Computed values

We ran PBEsol on La2PtSe (11-20) (P6_3/mmc, hexagonal) (10.3 Å thick layer) and found that its computed band gap E_g is 0.00 eV. When CuAl4 (11-20) (R-3m, rhombohedral) (11.2 Å thick layer) is calculated with PBEsol, the computed band gap E_g is 0.00 eV. We ran vdW-DF2 on a (010) slab of V2FePt3 (thickness ≈ 11 Å, indexed as {110} in the underlying tetragonal cell) (remark: not the ground state; doubtful) and found that its computed band gap E_g is 0.00 eV. We ran HSE06 on HfNi2As2 (11-20) (P-3m1, trigonal) (7.9 Å thick layer) and found that its computed band gap E_g is 0.00 eV. We ran HSE06 on a freestanding sheet of FeNiSe4 (C2/m, monoclinic) (1L) and found that its computed band gap E_g is 0.00 eV. We ran HSEsol on La8P4Se2S (C2/m, monoclinic) and found that its computed band gap E_g is 0.00 eV. When MgZrSn (001) (P4/nmm, tetragonal) (7.8 Å thick layer) is calculated with LDA, the computed band gap E_g is 0.00 eV. We ran PBEsol+DMFT on MnNiSn (11-20) (P6_3/mmc, hexagonal) (8.6 Å thick layer) and found that its computed band gap E_g is 0.00 eV. When Ag9Cu (110) (P4/m, tetragonal) (9.0 Å thick layer) is calculated with HISS, the computed band gap E_g is 0.00 eV. We ran PBEsol on H4NCl phase III and found that its computed band gap E_g is 5.16 eV. When Hf3SnTe4 (I4mm) is calculated with HSEsol, the computed band gap E_g is 0.25 eV. We ran PBEsol+D3(BJ) on Li2AgPSe4 (I-42m, tetragonal) and found that its computed band gap E_g is 1.25 eV. When YbCdSn (10-10) (P-62m, hexagonal) (19.4 Å thick layer) is calculated with HSE06, the computed band gap E_g is 0.00 eV. When bulk YbCdSn (P-62m) is measured, the band gap is 0 eV (a metal, no gap). We ran HISS on ordered In0.4Al0.6N (100) (C2, monoclinic) (3.6 Å thick layer) and found that its computed band gap E_g is 1.04 eV. When KScSe2 (11-20) (R-3m, rhombohedral) (7.9 Å thick layer) is calculated with LDA, the computed band gap E_g is 1.72 eV. When PbSnS2 (P-3m1, trigonal) is calculated with PBEsol, the computed band gap E_g is 0.00 eV. Experiment gives PbSnS2 (Pnma) an optical gap of 1.05 eV.